DFT results

formula  symmetry  method  calculated bandgap [eV]  experiment
Pd4GaSn  Pmn21  OFR2  0.00  -
CuIn₂PS₂  I-4m2, no. 119  HSE06  0.98  -
BaY₂Te₄  Pnma, no. 62  HSE06  1.47  -
MgSc₂S₄ thiospinel  -  DD-r²SCANH  3.12  band gap = 3.0 eV (powder, 300 K, optical)
MgCd2ZnTe4  I-42m  HSE06  2.07  -
monoclinic Cu₂GeS₃  -  HSE06  1.35  band gap = 1.59 eV (exciton photoluminescence)
Mg₅SeS₄  R-3m, no. 166  HSE06  2.93  -
Hg₂SiSe₄  I-42m, no. 121  r²SCAN+rVV10  1.16  -